First-principles data

crystal; symmetry; case; functional; remark; result; measured
In4S3; R-3m; -; PET-MAD-S 1.6 (machine-learned potential); without LO-TO splitting; maximum zone-center phonon frequency (no LO-TO splitting) 175 cm⁻¹; -
BiAlO2; C2/m; -; HISS; -; density of states within about 0.4 eV of the Fermi energy 0.106 states/eV per atom; -
Zn2Ni3Cr; P4/mmm; -; PET-OMat-S (machine-learned potential); -; average volume per atom 11.7 Å³/atom; -
CaO; -; -; LDA; -; calculated lowest direct bandgap 3.798 eV; smallest direct gap = 7.08 eV (assigned to Γ though others put the least direct gap at X, at an unstated temperature)
ordered SnS0.2Se0.6Te0.2; R3m; uniaxial strain ε = +0.75% along [0001]; GGA-PBEsol; without LO-TO splitting; maximum zone-center phonon frequency (no LO-TO splitting) 198 cm⁻¹; -
Co4RhTi; F-43m; -; r²SCAN; doubtful; "density of states within about 0.2 eV of the Fermi energy 0.824 states/eV per atom; electron spin polarization in an energy window around E_F -48.06 %; largest atomic spin magnetic moment 1.880 μB"; -
ThCr2Si2-type Co2LaP2; -; at 4 GPa; MACE-MPA-0 (machine-learned potential); -; average volume per atom 15.3 Å³/atom; -
AlCu; Cmme; -; r²SCAN; -; "crystallographic density D_x 5.712 g cm⁻³; average nearest-neighbor distance 2.534 angstrom; unit-cell parameter a 5.478 angstrom; unit-cell parameter b 7.479 angstrom; c-axis length 5.139 angstrom; average Cu-site bond length (12 nearest neighbors) 2.648 angstrom"; AlCu (body-centered orthorhombic): density = 5.13 g/cm³
TiLi2O3; Cmmm; -; optB86b-vdW; -; lowest optical phonon frequency at Γ (imaginary shown as negative) -126.2 cm⁻¹; -
YZrCu2Ga2; P-6m2; -; r²SCAN; -; formation enthalpy -0.55 eV atom⁻¹; -
SnCu5; R32; -; PET-OMat-S (machine-learned potential); -; formation enthalpy 0.02 eV atom⁻¹; -
SnCs2Cl2Br2; I4/mmm; -; SevenNet-0 (machine-learned potential); -; formation enthalpy -1.62 eV atom⁻¹; -
Cu3Al; Pmm2; -; HSE06; doubtful: it includes the strain energy of another functional's geometry; formation enthalpy -0.15 eV atom⁻¹; Cu3Al (phase not stated): formation enthalpy = -16.8 kcal/mol (298 K)
YLuCo2C2; Fmmm; -; HSE06; doubtful; mixing energy relative to YCoC and LuCoC in the P42/mmc structure 2.618 meV/atom; -
PtSnTiS6; R3; (0001) biaxial strain, ε = +2.4%; r²SCAN+D3(BJ); -; calculated lowest direct bandgap 0.885 eV; -
CsRb3K2As2; P3m1; -; HISS; -; calculated bandgap energy 0.72 eV; -
SnAu2Cd; Pm; fixed MgAu2Sn cell; HSE06; -; calculated bandgap energy 0.00 eV; -
ordered CdS0.25Se0.25Te0.5; R3m; (0001) biaxial strain, ε = +1%; r²SCAN; -; lowest optical phonon frequency at Γ (imaginary shown as negative) 24.44 cm⁻¹; -
Al3Ru4Ta; Pmmm; -; WC; -; density of states within about 0.2 eV of the Fermi energy 0.577 states/eV per atom; -
Pt4Pd4Zr; Cm; -; PET-OMat-S (machine-learned potential); -; bulk modulus B 195 GPa; -
Hg2GeTe4; I-42m; -; MACE-MPA-0 (machine-learned potential); -; formation enthalpy -0.12 eV atom⁻¹; -
InAg5; P-62m; -; GGA-PBEsol; -; "lowest optical phonon frequency at Γ (imaginary shown as negative) 69.88 cm⁻¹; ρ_ab (phonon-limited, 300 K) 5.314 μΩ·cm; phonon contribution to the c-axis resistivity at 300 K 3.470 μΩ·cm; total EPC strength λ 0.213; mean free path l_e of conduction electrons at 300 K 24.97 nm"; -
CdCa2SO6; R-3; -; SCAN+rVV10; -; directionally averaged hole effective mass (harmonic mean) 2.468 m0; -
BaSr5SSe3Te2; Cm; -2.4% uniaxial strain along [100], other dimensions held; GGA-PBEsol; without LO-TO splitting; maximum zone-center phonon frequency (no LO-TO splitting) 190 cm⁻¹; -